Calculations on RbKAuAs (space group P21/m) with DFT (LDA) yield a volume of 28.4 Å³/atom. Calculations on α-krypton difluoride (under 2 GPa pressure) with HSE06+D3 (remark: without LO-TO splitting) yield a highest zone-center phonon of 528 cm-1. Calculations on Al<sub>2</sub>GaZnAg (space group I4mm) with PET-OMAD-S (machine-learned potential) yield a volume of 18.2 Å³/atom. With PET-OMat-S (machine-learned potential), we obtain for HgCd<sub>2</sub>BeTe<sub>4</sub> (space group I-42m) a formation energy of -0.35 eV/atom. Calculations on PtIr<sub>2</sub> (space group Immm) with PET-OMAD-S (machine-learned potential) yield a bulk modulus of 312 GPa. With hybrid DFT (HSE06), we obtain for GaNb (space group Cmcm) (biaxially strained by -1% in the (010) plane) a mean Fermi velocity of 4.860 10⁵ m/s, an energy relative to the unstrained cell of 3.530 meV/atom and a mean in-plane stress, positive in tension of -3.456 GPa. Calculations on Mg<sub>6</sub>Se<sub>2</sub>TeS<sub>3</sub> (space group P1) with GAM (remark: doubtful) yield a hole mass (harmonic mean over directions) of 0.804 m_e. Calculations on CuYNa<sub>2</sub>I<sub>5</sub>Br (space group P1) with DFT (PBEsol) yield a volume of 35.5 Å³/atom. Calculations on GaCuBr<sub>4</sub> (space group I-4) (lattice fixed to that of CuAlBr<sub>4</sub>) with DFT (PBEsol) yield a calculated smallest direct gap of 1.772 eV. With hybrid DFT (HSE06), we obtain for SnSrBa (space group F-43m) a calculated band gap of 0.72 eV. Calculations on In3AlAs2Sb2 (space group P3m1) (-1% uniaxial strain along [0001]) with DFT (r2SCAN) yield an energy relative to the unstrained cell of 0.949 meV/atom and a uniaxial stress, positive in tension of -0.993 GPa. Calculations on HfCuLaS<sub>4</sub> (space group Imma) with DFT (PBEsol) yield a formation energy of -1.42 eV/atom. Calculations on LiO8 (space group Cm) (at 1.5 GPa) with DFT (PBEsol) yield a volume of 10.0 Å³/atom. With DFT (LDA), we obtain for AlAuScLi (space group F-43m) a formation energy of -0.75 eV/atom. With DFT (r2SCAN), we obtain for SiO2 (space group Ama2) a volume of 15.1 Å³/atom. Measurements on SiO2 (P3221) find a volume of 12.58 Å³/atom (298 K, diffraction). With DFT (PBEsol), we obtain for Tl<sub>2</sub>YLaS<sub>4</sub> (space group P2/m) ((001) plane strained biaxially by +2.4%, remaining dimensions unchanged) a calculated band gap of 1.59 eV.